DFT results

## Al4GeO8 in C2/m, -2% uniaxial strain along [100]
MACE-MPA-0 (machine-learned potential) results
volume: 10.1 Å³ per atom

## Ga7AlTe8 in P3m1, lattice parameters set to Ga7AlSe8 values
DFT (LDA) results
electronic density of states near the Fermi level (within about 0.4 eV): 0.064 states/eV per atom

## Pb4CdS3Se2 in I4mm
HISS results
frequency of the lowest Γ-point optical mode (negative values denote imaginary frequencies): -49.72 cm⁻¹

## CaScAu2Ga2 in P-3m1
vdW-DF3-opt1 results
volume: 19.6 Å³ per atom

## Cu2ZnCl4 in P-42m
OFR2 results
hole effective mass (harmonic mean over directions): 1.788 m₀

## Zr2PtS4Se2 in P3m1
HSE06+D3(BJ) results
ΔEf: -1.34 eV per atom

## MgPt2Zn3 in P6/mmm
DFT (LDA) results
C33: 320.0 GPa
C44: 56.27 GPa
VRH Poisson's ratio: 0.343
longitudinal sound velocity vl (polycrystalline): 4.477 km s⁻¹
speed of sound (shear waves, polycrystal): 2.191 km s⁻¹
Debye temperature ΘD from the average sound velocity: 294.4 K

## CaO in P6_3/mmc
DFT-r2SCAN results
crystal density: 3.388 g/cm³
mean nearest-neighbor separation: 2.398 angstrom
cell length a: 3.307 angstrom
c-axis lattice parameter: 5.803 angstrom
mean bond length between the Ca site and its 6 nearest neighbours: 2.398 angstrom
experiment: CaO (lime, cubic, Fm-3m): density = 3.4 g/cm³

## IrPt2Al2 in P-3m1, at 5 GPa
DFT-PBEsol results
volume: 14.7 Å³ per atom

## ZrTiSe4Br4 in C2, lattice parameters set to ZrTiS4Br4 values
r²SCANh results
theoretical minimum direct energy gap: 1.776 eV

## SrCaSb in I4/mmm, at 4 GPa
DFT-PBEsol results
volume: 30.3 Å³ per atom

## ScPb2NbO6 in Amm2
DFT-r2SCAN results
speed of sound (shear waves, polycrystal): 2.562 km s⁻¹
Debye temperature ΘD from the average sound velocity: 353.3 K

## Hf3TiSe5Te3 in P3m1, at 2 GPa
rVV10 results
electronic density of states near the Fermi level (within about 0.4 eV): 0.332 states/eV per atom

## BaYAgSe3 in Cmcm
DFT-r2SCAN results
Debye temperature ΘD from the average sound velocity: 226.4 K

## CdPtH6 in R-3
DFT-HSE06 results
frequency of the lowest Γ-point optical mode (negative values denote imaginary frequencies): -27.02 cm⁻¹

## NaBO2 in Cmc2_1, uniaxial [010] strain of -1.5%
PET-OMat-S+D3(BJ) (machine-learned potential) results
remark: doubtful: it relaxed to a cell whose proportions differ from the given one's by over 8%
volume: 12.9 Å³ per atom
experiment: unstrained NaBO2 (R-3c): volume = 11.08 Å³/atom (diffraction)